Simulation summary

Crystal  Symmetry  Case  measured  Method  Unit-cell parameter a [angstrom]  ρ<sub>calc</sub> [g/cc]  Mean nearest-neighbor separation [angstrom]  d<sub>min</sub>(Te–first shell) [angstrom]  Longest center-to-vertex distance in the Te coordination polyhedron [angstrom]  Dilatation ΔV/V [%]
Be<sub>4</sub>TeO<sub>7</sub>  F-43m  external pressure of 3 GPa  Be4TeO7 (F-43m) at ambient pressure: a = 7.577 Å (diffraction); Be4TeO7 (cubic, F-43m) at ambient pressure: density = 4.2 g/cm³ (powder, measured density)  GGA-PBEsol  7.566  4.226  1.646  1.924  1.924  -1.500